DFT results

According to r2SCAN+rVV10, La3ZnSn2 [Pnma] (remark: the magnetic order is undecided) has a net magnetic moment μ of 0.2 μB/atom.
At the r²SCAN level, Hf4TiN4 [I4/m] shows a formation energy per atom of -1.7 eV/atom.
According to anisotropic Eliashberg theory in r2SCAN, Ni2Zn3Si [Fd-3m] has a T_c (anisotropic Eliashberg, r2SCAN, any SOC correction included) of 0.0 K.
At the r²SCAN level, Rh7Pd [Fm-3m] shows a density of 12.38 g/cc, a signed distance to the hull of all other phases (positive above) of 55 meV per atom, an energy of cohesion of 5.22 eV/atom and a DOS at E_F of 1.48 per eV per atom.
According to Boltzmann equation in r2SCAN, Ba3ZnO4 [R-3c] has a fraction of the phonon thermal conductivity carried by interband tunneling at room temperature (r2SCAN BTE) of 22.30 %, a ratio of the largest to the smallest principal lattice thermal conductivity at room temperature calculated with r2SCAN of 1.01, a minimum over directions of the r2SCAN lattice thermal conductivity (LTC) at room temperature of 1.89 W/(m K), a mode-averaged phonon linewidth normalized by frequency at room temperature with the r2SCAN meta-GGA of 4.8 % and a mean κ_lat at room temperature obtained by solving the phonon Boltzmann equation with r2SCAN force constants of 1.90 W/(m K).
At the r2SCAN+U level, TlBa2FeO5 [C2/c] shows a rigidity modulus of 35 GPa and a Young's modulus (Y) of 91 GPa.
According to HSE06, LaCuW2O8 [P-1] (remark: without LO-TO splitting) has a top zone-centre optical mode of 953 1/cm.
At the Boltzmann equation in r2SCAN level, Ca3ZnO4 [P6_3mc] shows a fraction of the phonon thermal conductivity carried by interband tunneling at room temperature (r2SCAN BTE) of 5.00 %, a ratio of κ_L in the most conductive direction to that in the least conductive at room temperature (Boltzmann transport, r²SCAN) of 2.34, a lattice contribution to the thermal conductivity along the least conducting axis at room temperature, calculated by solving the BTE with the r²SCAN functional of 6.93 W/(m K), a mode-averaged phonon linewidth normalized by frequency at room temperature with the r2SCAN meta-GGA of 3.0 % and a mean κ_lat at room temperature obtained by solving the phonon Boltzmann equation with r2SCAN force constants of 10.03 W/(m K).
According to r2SCAN+rVV10, CdSnAs2 [P-4m2] has a theoretical bandgap energy of 0.0 eV. In the lab, CdSnAs2 (chalcopyrite, I-42d) shows a band gap of 0.26 eV (0 K).
At the r2SCAN+rVV10 level, SrZnO2 [Pnma] shows an atomic volume of 14 Å³/atom. Measurements on it find a volume of 13.90 Å³/atom (diffraction).
According to r2SCANh, Ba2MnTiO5 [Ima2] has a theoretical direct band gap of 2.59 eV, a density of 5.81 g/cc and a signed distance to the hull of all other phases (positive above) of 41 meV per atom.
At the HSE06 level, LiLa4AlO8 [Cmmm] shows a net magnetic moment μ of 0.0 μB/atom.